According to DFT (LDA), MgSe (P63mc) has a mean atomic volume of 25 Å3/atom.

According to DFT-r2SCAN, GeSnO₄ (P6₃mc) has a mean atomic volume of 24 Å3/atom.

At the optB88-vdW level, Sn2PtS3Se3 (Cm) (+1.6% biaxial strain in the (001) plane) shows a calculated energy gap of 0.4 eV.

At the PBE+SOC level, SrInSi2 (P4/mmm) (at 0.5 GPa) shows an average DOS within approximately ±0.2 eV of the Fermi level of 0.436 states/eV per atom.

At the PET-MAD-S 1.6 (machine-learned potential) level, eta-Cu₂In shows a mean atomic volume of 15 Å3/atom.

According to DFT-PBEsol, MnFeCo₆ (P4/mmm) has a mean atomic volume of 10 Å3/atom.

According to DFT-PBEsol, Ca₂Co₂O₅ (Pbam) has a ΔE_f of -1.9 eV/atom.

At the DFT-PBEsol level, Mn₂PF (R3̄m) (remark: not the ground state) shows a D_calc of 4.989 g/cm³, a ⟨d_NN⟩ of 2.339 angstrom, an a-axis length of 3.296 angstrom, a c-axis length of 16.96 angstrom and an average distance from the Mn site to its 6 nearest neighbors of 2.372 angstrom.

At the HSE06@PBE level, SnGeSi₆O₁₆ (C2) (-1% biaxial strain in the (010) plane) shows a calculated E_g (direct) of 5.864 eV.

According to DFT (LDA), willemite-II Si3N4 (I-43d) (+2% biaxial strain in the (001) plane) has a calculated E_g (direct) of 3.967 eV. Experiment gives unstrained Si3N4 (c (cubic), Fd-3m) a band gap of 4.8 eV.

According to WC, cubic LaTiO₃ (Pm3̄m) (at 3 GPa) has an average DOS within approximately ±0.2 eV of the Fermi level of 0.389 states/eV per atom.

According to DFT-PBEsol, SrMg₂In (P4/mmm) has an average DOS within approximately ±0.2 eV of the Fermi level of 0.519 states/eV per atom and an average electron speed at the Fermi level of 6.854 10⁵ m/s.

According to rigid-ion Morse (force field), Mg2ZnO3 (P-3m1) (+2% biaxial strain in the (0001) plane, other dimensions held) has a lowest optical-branch frequency at the BZ center (negative for an imaginary mode) of 139.8 cm^-1.

According to DFT-PBE, GaSc₂N₃ (P3̄m1) has a G_VRH of 104.1 GPa, a VRH-averaged elastic modulus E of 266.4 GPa, a C11 of 396.8 GPa, a C12 of 125.3 GPa and a C13 of 90.87 GPa.

According to DFT-PBE, Fe₃Co₅B₄ (Amm2) (+2% uniaxial strain along [010]) has a magnetic moment of 0.9 μ_B/atom.

According to DFT-r2SCAN, NiWO4 (Cmmm) (spins ferromagnetic) has an average DOS within approximately ±0.4 eV of the Fermi level of 0.197 states/eV per atom, a spin polarization P close to the Fermi level of -21.29 % and a highest spin magnetic moment among all atomic sites of 1.508 μ_B. Experiment gives NiWO4 (P2/c) an ordered moment of 2.25 μB (single crystal, for Ni, single-crystal neutron diffraction).